Simulation summary

With r²SCAN, we obtain for α-PbO2-type TiO2 (010) (top layer 2 O, then Ti) an out-of-plane displacement of outer oxygen atoms (positive away from the slab centre) of 0.04 angstrom.
Calculations on the O_i–Be_Si pair in 4H-SiC (P6_3mc) with HSE (remark: Be_Si–O_i can rearrange into a lower defect) yield a binding energy Eb ((Be_Si–O_i)^{0} from Be_Si^{-} + O_i^{+}, energy cost of separating the pair) of 2.58 eV, a binding energy Eb ((Be_Si–O_i)^{-} from Be_Si^{-} + O_i^{0}, energy cost of separating the pair) of 1.58 eV and a binding energy Eb ((Be_Si–O_i)^{2-} from Be_Si^{2-} + O_i^{0}, energy cost of separating the pair) of 0.86 eV.
With r²SCAN, we obtain for Y3Mg2Ir2PdZn (001) (Amm2) (top layer a half layer of Zn, then 2 Mg) a work function of 3.7 eV.
With HSE, we obtain for ReO3-type WO3 (100) (top layer a half layer of O, then WO2, from the bulk band edges) a valence band maximum below the vacuum level of 8.0 eV.
With r²SCAN, we obtain for Ba2Cu2O5 (110) (Pna2_1) (top layer O (out of BaO), then Cu, Ba, a half layer of O, Ba (out of BaO) and BaO, from the bulk band edges) an E_vac − E_CBM of 2.8 eV.
With HSE, we obtain for the (100) surface of YIrF7 (P21/c) (ending in F over F, from the bulk band edges) a valence band maximum below the vacuum level of 9.2 eV.
With r²SCAN+rVV10 with HSE06 band edges, we obtain for a Mg_Cu center in Cu2MgSnTe4 (I-4) (2c position, (x, y, z) = (0, 0.5, 0.25), growth chemical potentials minimizing the defect's E_form) a charge-state +1 formation energy (EF at the VB maximum) of 0.03 eV and a charge-state 0 formation energy (EF at the VB maximum) of 0.72 eV.
With r²SCAN+rVV10, we obtain for a neutral V_Sb center in CuSbAs2 (I-42d) (Sb-rich regime) (remark: ends as As on Sb's site beside a vacancy of As) a formation energy E_f of 0.6 eV.
Calculations on high-temperature hexagonal BaAl2O4 with r²SCAN yield a heat of formation of -3.3 eV per atom. When BaAl2O4 (P63) is measured, the formation enthalpy is -2324 kJ/mol (298 K, Kubaschewski's thermochemical tables).
With HSE, we obtain for a H_i center in CaMgGe (Pnma) a transition level ε(0/-) measured from the VBM of 0.00 eV and a transition level ε(0/-) measured down from the CBM of 0.29 eV.
With r²SCAN, we obtain for EuAuIn2 (010) (Cmcm) (top layer Eu, then 2 In) a magnetization integrated within the sphere around each topmost Eu atom of 6.91 μ_B.
Calculations on the (101) surface of LaSnO (P4/nmm) (ending in Sn over O) with r²SCAN yield a surface energy γ of 0.7 J/m².
With DD-RSH-CAM, we obtain for Mg on Lu's site in M-type LuTaO4 (C2/c) a transition level ε(3+/2+) measured from the VBM of 0.87 eV and a transition level ε(3+/2+) measured down from the CBM of 6.07 eV.
Calculations on Cr on W's site in Y6WO12 (R-3) with r²SCAN with HSE06 band edges (remark: further charges may be stable) yield an unpaired-electron count n_unp at a net charge of +3 of 1, an unpaired-electron count n_unp at a net charge of +2 of 0.00, an unpaired-electron count n_unp at a net charge of 0 of 0.00, an unpaired-electron count n_unp at a net charge of -1 of 1, an unpaired-electron count n_unp at a net charge of -2 of 2 and an unpaired-electron count n_unp at a net charge of -3 of 3.
Calculations on the (101) surface of CaCu2Si2 (I4/mmm) (ending in Cu over Si) with r²SCAN yield a work function of 4.9 eV.
With r²SCAN, we obtain for CoPd8 (100) (I4/mmm) (top layer a half layer of CoPd2, then 3 Pd) an out-of-plane displacement of outer cobalt atoms (positive away from the slab centre) of -0.35 angstrom and an out-of-plane displacement of outer palladium atoms (positive away from the slab centre) of -0.11 angstrom.